First-principles data

According to PBE+D3(BJ), the (100) surface of Ag3Sb (Pmmn) (thickness t = 4.8 Å) has a density of states within about 0.2 eV of the Fermi energy of 0.202 states/eV per atom. According to WC, a neutral vacancy on the Ga sublattice (V_{Ga}) in Al2GaSb3 (Cm) (supercell size: 36 atoms, reference: pure elements) (remark: doubtful: it includes the strain energy of another functional's geometry) has a defect formation enthalpy ΔH_f of 2.18 eV. According to PBE, the (100) surface of orthorhombic palladium monogermanide (thickness t = 11.7 Å) has a density of states within about 0.2 eV of the Fermi energy of 0.432 states/eV per atom. At the PET-OMat-S (machine-learned potential) level, GeTe (Pnma) shows a volume per atom of 28.3 A^3/atom. Experiment gives GeTe (Fm-3m) a volume of 26.81 Å³/atom (diffraction). At the PBEsol level, a neutral vacancy on the N sublattice (V_{N}) (site 1 of 4) in GeN4Si2 (P2_1/m) (supercell of 28 atoms) shows a calculated max. energy gap near E_F of 1.356 eV and a calculated occupied-unoccupied gap of 0.000 eV. At the PBEsol level, CuPt-type GaAs0.5Sb0.5 (remark: doubtful) shows a density of states within about 0.4 eV of the Fermi energy of 0.041 states/eV per atom. According to PBE0@PBE, the (110) surface of zinc-blende gallium(III) nitride (F-43m) (thickness t = 6.3 Å) has a calculated electronic band gap of 3.64 eV. When bulk GaN (F-43m) is measured, the band gap is 3.28 eV. At the LAK level, a neutral vacancy on the Mg sublattice (V_{Mg}) in orthorhombic magnesium silicon nitride (Pna2_1) (supercell of 32 atoms) shows a calculated max. energy gap near E_F of 4.194 eV and a calculated occupied-unoccupied gap of 0.206 eV. In experiments on undoped MgSiN2 (wurtzite-type superstructure, orthorhombic, Pna21), the band gap is 5.6 eV (powder, X-ray absorption and emission spectroscopy). At the WC level, the (010) surface of AuIn3Sn (Cm) (thickness t = 5.2 Å) shows a vacuum work function of 4.20 eV. At the PBE level, a free-standing 2D crystal of BrIPb (R3m) (2 ML) (remark: doubtful) shows a VBM depth below vacuum of 6.36 eV. At the PBEsol level, a neutral interstitial Cu atom (Cu_{i}) in MgO6Zn5 (Cm) (supercell of 36 atoms) shows a calculated max. energy gap near E_F of 1.181 eV and a calculated occupied-unoccupied gap of 0.000 eV. According to PBEsol, the (010) surface of ordered In0.2Ga0.8P0.2Sb0.8 (Cm) (thickness t = 6.4 Å) has a surface energy γ of 0.56 J/m^2.